First-principles data

r2SCAN predicts that Pt substituting for Ir in Mo3Ir (space group Pm-3n) (12.5% Pt) has a density of states within about 0.4 eV of the Fermi level of 1.052 states/eV per atom.
PBE predicts that MgO has a volume of 9.6 Å³ per atom. As measured, it has a volume of 9.35 Å³/atom (300 K, diffraction).
r2SCAN gives neutral antisite Cu on the Al sublattice (Cu(Al)) (site 2 of 4) in CuAl7 (space group C2/m) (24-atom cell) a mean outward shift of the defect site's first shell of neighbours of -0.031 Å and a largest shift of a host atom of 0.039 Å.
PBE predicts that InN has a lattice constant a of 3.583 Å, a lattice constant c of 5.791 Å, a density of 6.646 g/cm³, a mean distance to the nearest neighbour of 2.184 Å and a shortest distance between two atoms of 2.184 Å. In experiments on it, a = 3.54, c = 5.71 Å (wurtzite) and the density is 6.8 g/cm³ (298 K).
LDA gives the (001) surface of Ni3Bi4 (space group C2/m) (5.5 Å film) a density of states within about 0.2 eV of the Fermi level of 0.587 states/eV per atom.
PBEsol predicts that a (110)-oriented MnAl surface (space group P4/mmm) (3.9 Å film) has a work function of 4.58 eV.
optB86b-vdW predicts that neutral antisite As on the P sublattice (As(P)) (site 2 of 5) in Ta2Nb4AsP5 (space group Cm) (36-atom cell, from the pure elements) (remark: doubtful: it includes the strain energy of another functional's geometry) has a defect formation energy of 0.84 eV.
PBE+D4 gives a (001)-oriented AuSb2 surface (space group Pa-3) (10.0 Å film) a density of states within about 0.2 eV of the Fermi level of 0.364 states/eV per atom.
PET-MAD-S 1.6+D3(BJ) (machine-learned potential) predicts that a (010)-oriented Sr3P4 surface (space group Fdd2) (4.3 Å film) has a surface energy of 0.73 J/m².
PET-OMat-S (machine-learned potential) gives a substitutional Sn impurity at the P site (Sn(P)) (next to 2 Al and 2 In) in InGaAlP3 (space group Imm2) (1 in 15) a substitution energy of 2.22 eV.
PBEsol gives TaNbN2 (space group P-6m2) (remark: doubtful: it includes the strain energy of another functional's geometry) an energy of formation of -1.51 eV per atom.
r2SCAN gives the (11-20) surface of Mg3ZnO4 (space group R-3m) (7.5 Å film) an ionization potential of 4.76 eV.
PBE+D3(BJ) predicts that a sheet of In2Sb2S3Te3 (space group Cm) (2 layers) has a cleavage energy of 0.37 J/m².
PBEsol predicts that a (10-10)-oriented TaN surface (space group P63/mmc) (10.0 Å film) has a work function of 4.39 eV. When TaN (phase not stated) is measured, the work function is 4.3 eV (film, approximate, gate metal).
rev-vdW-DF2 gives Ge2SSe (space group P21/m) a mean spacing of the layers of 5.397 Å.
HSE06 gives beta-MgCl2 (space group P-3m1) (under +1% of biaxial strain in the (0001) plane) a calculated widest gap near the Fermi level of 6.590 eV and a calculated gap between filled and empty levels of 6.590 eV. As measured, unstrained MgCl2 (R-3m) has a band gap of 9.2 eV.